GeP2Pb (space group P3m1) by PBE+D3(BJ) => lowest optical phonon at the zone centre (negative if imaginary) 45.26 cm⁻¹
Fe2Mn2Ni5Pt (space group P4mm), +1% uniaxial deformation along [001], cell otherwise fixed by RPBE => density of states within about 0.2 eV of the Fermi level 0.976 states/eV per atom, spin polarisation near the Fermi level -48.37 %, largest spin moment on one atom 3.486 μB
Y4MgZnTe8 (space group F-43m), at 0.5 GPa by AM05 => volume 34 Å³/atom
MoP4TaW2 (space group Pmm2), uniaxially strained by +3% along [100] by GGA-PBE => longest distance from W to its first shell of neighbours 2.499 Å, mean transverse strain -0.734 %
zinc-blende aluminium antimonide, +0.8% equibiaxial strain in (001) by PBE0@PBE => calculated band gap 2.3 eV [observed: unstrained AlSb (F-43m): band gap 1.63 eV (300 K)]
rock-salt titanium(III) nitride by r²SCAN (remark: without LO-TO splitting) => highest zone-center phonon 520 cm-1
AlGa2Gd (space group R-3m) by PBE+U => volume 20 Å³/atom
Cl2InP2V (space group Cm) by PBE+D3(BJ) => density 3.506 g/cm³, mean distance to the nearest neighbour 2.394 Å, lattice constant a 18.71 Å, lattice constant b 3.414 Å, lattice constant c 4.430 Å, β of the conventional cell 90.59 °
GeSi3W2 (space group C2/m), +1.5% uniaxial deformation along [100], cell otherwise fixed by GGA-PBEsol => density of states within about 0.4 eV of the Fermi level 0.176 states/eV per atom, energy relative to the unstrained cell 4.693 meV/atom, uniaxial stress, positive in tension 7.110 GPa
Ga3Al5N8 (space group Pm) by GGA-PBEsol => formation energy -1.1 eV/atom
MgO2Zn (space group R3m), P = 12 GPa by GGA-PBE (remark: without LO-TO splitting) => highest zone-center phonon 592 cm-1
Al3Cu3Pt2 (space group P-6m2) by SevenNet-l3i5 (machine-learned potential) => volume 15 Å³/atom
AlGa2N3 (space group P6_3mc), shear strain of +1.12% between the [0001] and [11-20] directions by GGA-PBEsol => lowest optical phonon at the zone centre (negative if imaginary) 79.72 cm⁻¹, mean electronic relative permittivity 5.346, long-wavelength refractive index (mean over directions) 2.312
MoSSe3W (space group P3m1), uniaxially strained by -1.6% along [11-20] by GFN1-xTB (tight binding) => energy relative to the unstrained cell 2.407 meV/atom, uniaxial stress, positive in tension -2.624 GPa
SnTe2Zn, 2D form, ε_biax = +1.5% in plane by LAK (remark: doubtful) => electron affinity 4.6 eV
CoNi2P3 (space group Cmc2_1) by GGA-PBE => magnetic moment 0.0 μB/atom
CrTaC2 (space group R-3m) by GGA-PBE => density 10.57 g/cm³, mean distance to the nearest neighbour 2.141 Å, lattice constant a 3.108 Å, lattice constant c 14.47 Å, mean distance from the Ta site to its 6 nearest neighbours 2.206 Å
Fe2MnNi6Pd3 (space group Pm), uniaxially strained by -1.5% along [001] by GGA-PBEsol => longest distance from Pd to its first shell of neighbours 2.654 Å, mean transverse strain 0.515 %
Al2Ir (space group P4/mmm) by GGA-PBE => formation energy -0.7 eV/atom
Ge4Si3Ta (space group P-43m) by GGA-PBEsol => density of states within about 0.2 eV of the Fermi level 0.452 states/eV per atom, shear modulus (Hill average) 22.76 GPa, Young's modulus (Hill average) 62.22 GPa, elastic constant C11 101.0 GPa, elastic constant C12 66.17 GPa, elastic constant C44 27.22 GPa
BC8 carbon by PET-OMAD-S (machine-learned potential) => lowest optical phonon at the zone centre (negative if imaginary) 812.7 cm⁻¹
LaAsTe (space group Pnma), +1.2% biaxial strain in the (001) plane by GGA-PBE => volume 29 Å³/atom [observed: unstrained LaAsTe (Pnma): volume 28.05 Å³/atom (153 K, diffraction)]
AlN2Y (space group P-6m2) by GGA-PBE => formation energy -1.0 eV/atom
CdCl4Zn, 2D form, ε_biax = +2% in plane by PBEsol+SOC => calculated band gap 3.8 eV
Ga3InTe4 (space group P3m1) by PET-OMat-S+D3(BJ) (machine-learned potential) => bulk modulus 28 GPa
AsGa2InN2 (space group P3m1), -2% equibiaxial strain in (11-20) by GGA-PBEsol => strain normal to the (11-20) plane 1.630 %
Sn4C9Si3 (space group P3m1), at 6 GPa by rVV10 => lattice constant a 2.948 Å, lattice constant c 26.59 Å, density 5.537 g/cm³, mean distance to the nearest neighbour 1.865 Å, shortest distance from C to its first shell of neighbours 1.540 Å, longest distance from C to its first shell of neighbours 2.196 Å
CuF4P (space group Cmmm), P = 12 GPa by GGA-PBEsol => volume 11 Å³/atom
SnS2, sheet by PBE+D3(BJ) (remark: without LO-TO splitting) => highest zone-center phonon 360 cm-1
RuO2 (space group Pa-3), at 6 GPa by r²SCAN => lattice constant a 4.808 Å, density 7.951 g/cm³, mean distance to the nearest neighbour 1.969 Å, mean distance from the O site to its 4 nearest neighbours 2.095 Å [observed: RuO2 (Pa-3) at ambient pressure: a = 4.859 Å (time-of-flight neutron powder diffraction); RuO2 (tetragonal, P42/mnm) at ambient pressure: density 6.97 g/cm³ (relative density)]
Al2SSe (space group P-3m1), constrained to the Ga2SeS lattice by PBE+D3(BJ) => static dielectric constant 8
TiTaNb2N4 (space group P4/mmm) by GGA-PBE => formation energy -1.2 eV/atom